formula, symmetry, case, method, remark, result, observed
Nb2Pd, I4/mcm, -, PET-OMat-S (machine-learned potential), -, formation energy per atom -0.06 eV per atom, -
CdHg2MgTe4, I-4, -, HSE, -, conduction-band effective mass 0.09 mₑ, -
H, P63/mmc, at 4 GPa, sX-LDA, without LO-TO splitting, highest Γ-point phonon frequency 4520 cm^-1, -
wurtzite MgTe, P63mc, -, HSE, -, calculated energy band gap 3.30 eV, "band gap = 3.49 eV (β, wurtzite, direct)"
LaCu2B2C, I4/mmm, -, GGA-PBEsol, -, V/N 12.1 A^3/atom, -
Hf2Nb2In, I4/mmm, -, PET-OMat-S (machine-learned potential), -, lowest Γ-point phonon frequency excluding acoustic modes (imaginary reported as negative) 81.44 cm^-1, -
Ba2Cd2O2SeTe, P3m1, -, GGA-PBEsol, doubtful, static relative permittivity 12.2, -
Y3PdCd2, P4/mmm, -, TPSS, doubtful: it includes the strain energy of another functional's geometry, formation energy per atom -0.52 eV per atom, -
Ti2MoAl5, Pmmm, -, HSE, -, DOS near E_F (about ±0.2 eV) 0.377 states/eV per atom; modulus of rigidity (Hill average) 78.70 GPa; isotropic Young's modulus in the Voigt–Reuss–Hill (VRH) scheme 196.8 GPa; Poisson's ratio (Hill) 0.251; isotropic aggregate V_P 7.347 km/s; polycrystalline transverse sound velocity 4.238 km/s, -
TaZrC2, Pmmn, -, rSCAN, -, DOS near E_F (about ±0.2 eV) 0.262 states/eV per atom, -
WSn2SSe5, P3m1, -, rVV10, -, lowest Γ-point phonon frequency excluding acoustic modes (imaginary reported as negative) 19.79 cm^-1, -
MoAlN2, P3m1, -, r²SCAN, -, DOS near E_F (about ±0.2 eV) 0.735 states/eV per atom; ⟨v_F⟩ 2.347 10⁵ m/s, -
Sn3SSe5, P3m1, -, rVV10, -, lowest Γ-point phonon frequency excluding acoustic modes (imaginary reported as negative) 20.77 cm^-1, -
Pt5Zn, Cmmm, -, r²SCAN, -, formation energy per atom -0.27 eV per atom, -
ordered ScTe0.5S0.5, R3m, +2% biaxial strain in the (11-20) plane, PET-OMat-S (machine-learned potential), without LO-TO splitting, highest Γ-point phonon frequency 317 cm^-1, -
Ti4InC2P, P-6m2, -, PET-OMat-S (machine-learned potential), -, B_0 140 GPa, -
ordered Sc0.625Al0.375N, R-3m, -, HSE, -, formation energy per atom -1.74 eV per atom, -
Ti3Cu4, I4/mmm, "+1% uniaxial strain along [001], other dimensions held", EAM (force field), doubtful: it relaxed to a cell whose proportions differ from the given one's by over 8%, energy relative to the unstrained structure 0.581 meV atom⁻¹; uniaxial tensile stress (negative in compression) 1.268 GPa, -
ZnCd3As4O14, C2, -, r²SCAN, doubtful: the cell and its end members may not have kept one structure, mixing energy relative to Zn2As2O7 and Cd2As2O7 in the C2/c structure 1.832 meV atom⁻¹, -
In5GaN6, P2/m, -, MACE-MPA-0 (machine-learned potential), -, modulus of rigidity (Hill average) 94.09 GPa; isotropic Young's modulus in the Voigt–Reuss–Hill (VRH) scheme 239.4 GPa; Poisson's ratio (Hill) 0.272; isotropic aggregate V_P 6.091 km/s; polycrystalline transverse sound velocity 3.407 km/s; Debye temperature from elastic wave velocities 487.5 K, -
TiMnTe4, P-3m1, +2.25% shear strain between [11-20] and [0001], HSE03, -, net magnetization 0.55 μB per atom, -
NiAs-type AlAs, -, -, GFN1-xTB (tight binding), doubtful: it relaxed to a cell whose proportions differ from the given one's by over 8%, V/N 16.7 A^3/atom, AlAs (F-43m): volume = 22.67 Å³/atom (diffraction)
C3BrN, P21/m, -, HSE06+D3, -, calculated energy band gap 4.88 eV, -
NaCaLaCl6, P3, -, WC, -, calculated minimum direct band gap 4.135 eV, -